Computed values

Compound	Space group	System	Functional	Theoretical band gap [eV]	measured
Sn2CdGeO4	Cm	P = 4.5 GPa	HSE06@PBE	1.3	-
beta-copper(I) chloride	-	+3% biaxial strain parallel to (0001)	B3LYP	2.1	unstrained CuCl (F-43m): band gap = 3.4 eV (4 K)
Ti3ZrN4	Pm-3m	-	HSE06	0.0	-
rock-salt cesium iodide	-	+1.5% biaxial strain parallel to (001)	GW (G0W0 from PBE)	5.9	unstrained CsI (Pm-3m): band gap = 6.37 eV
KCsSiF6	F-43m	+0.75% strain applied along the [110] axis	HSE06@PBE	9.4	-
Ag2AuPtLu4	R-3m	-	PBEsol	0.0	-
ScAlGa2N4	R3m	+1.6% biaxial strain in the (0001) plane	vdW-DF	1.1	-
Zn2Hg3MgS6	P3m1	-	HSE06@PBE	1.2	-
PtSn2S5Se	P3m1	-0.5% strain applied along the [0001] axis	PBE+D3(BJ)	0.4	-
cadmium sulfide (CdS)	P63mc	same cell size and shape as HgS	PBE	1.0	unstrained CdS (hexagonal, P63mc): band gap = 2.42 eV
VZrTe8	P422	-	PBE	0.0	-
Ge2SnMgO4	P4mm	-	GW (G0W0 from PBE)	2.2	-
AgSe	Fm-3m	-	PBE	0.0	-
Pt2TaSi	Pmc21	+1.5% uniaxial strain along [001], other dimensions held	r2SCAN	0.0	-
SnGeSi6	R3m	at 3 GPa	GW (G0W0 from PBE)	0.5	-
SnSi3O8	C2	+2% biaxial strain parallel to (001)	PBE+D3	3.5	-